r²SCAN run on VPdSi (P63/mmc) finished: volume = 14.1 Å³/atom
r2SCAN+rVV10 run on PdAu (#166) finished: density of states within about 0.4 eV of the Fermi level = 0.765 states/eV per atom
GGA-PBEsol run on SrCaPt2Ge6 (#38), in the unit cell of BaSrPt2Ge6 finished: lowest optical phonon at the zone centre (negative if imaginary) = 72.56 cm⁻¹
PET-OMat-S (machine-learned potential) run on Cu2ZnSnSe3S (#8), in the unit cell of Cu2CdSnSe3S (remark: without LO-TO splitting) finished: highest zone-center phonon frequency = 263 cm-1
r²SCAN run on LiTiPtTl (#216) finished: mean lattice thermal conductivity at 300 K = 4.138 W/(m K), mean lattice thermal conductivity at 300 K with a single isotope of each element = 4.161 W/(m K)
SG4 run on CaLaZnNbO6 (#1) finished: mean electronic relative permittivity = 5.143, long-wavelength refractive index (mean over directions) = 2.268
HSE run on BaAu2Ga2 (I4/mmm), +1.5% uniaxial strain along [001] (remark: without LO-TO splitting) finished: highest zone-center phonon frequency = 160 cm-1
r²SCAN run on ZrTaAs2 (#187) finished: density = 9.145 g/cm³, mean distance to the nearest neighbour = 2.635 Å, lattice constant a = 3.789 Å, lattice constant c = 12.33 Å, mean distance from the Ta site to its 6 nearest neighbours = 2.637 Å
LC-ωPBE run on Rb2VF4 (#139), -0.5% isotropic strain within the (001) plane finished: largest spin moment on one atom = 2.441 μB, energy relative to the unstrained cell = 0.307 meV/atom, mean in-plane stress, positive in tension = -0.570 GPa
r²SCAN run on Sc5Co4Ni (#123), uniaxial [100] strain of +1.6% (remark: doubtful: two programs disagree under PBEsol) finished: lattice constant c = 15.57 Å
PET-MAD-S 1.6 (machine-learned potential) run on Cs2CuCl (#63), in the unit cell of Cs2AgCl finished: lowest optical phonon at the zone centre (negative if imaginary) = 15.82 cm⁻¹
GGA-PBEsol run on ZrGeO4 (C2/m) finished: shear modulus (Hill average) = 28.87 GPa, Young's modulus (Hill average) = 81.10 GPa, Poisson's ratio (Hill average) = 0.404, longitudinal speed of sound in a polycrystal = 6.076 km/s, transverse speed of sound in a polycrystal = 2.435 km/s
PET-OMAD-S (machine-learned potential) run on BaO (P63/mmc), started as wurtzite finished: shear modulus (Hill average) = 16.07 GPa, Young's modulus (Hill average) = 44.21 GPa, energy relative to the rocksalt structure = 25.25 meV/atom, Poisson's ratio (Hill average) = 0.376; vs measured: BaO (rock salt, Fm-3m): shear modulus = 36.7 GPa (280 K, adiabatic, Hill average of single-crystal constants, ultrasonic pulse), Poisson's ratio = 0.282 (280 K, adiabatic, Hill average of single-crystal constants, ultrasonic pulse)
GGA-PBEsol run on rock-salt AlN, -1% isotropic strain within the (110) plane finished: volume = 8.1 Å³/atom; vs measured: unstrained AlN (P63mc): volume = 10.43 Å³/atom (diffraction)
GGA-PBEsol run on Ba2ZnO3 (#15) (remark: without LO-TO splitting) finished: highest zone-center phonon frequency = 595 cm-1
r2SCAN+D3(BJ) run on LiYOSe (R3m) finished: static dielectric constant = 13.7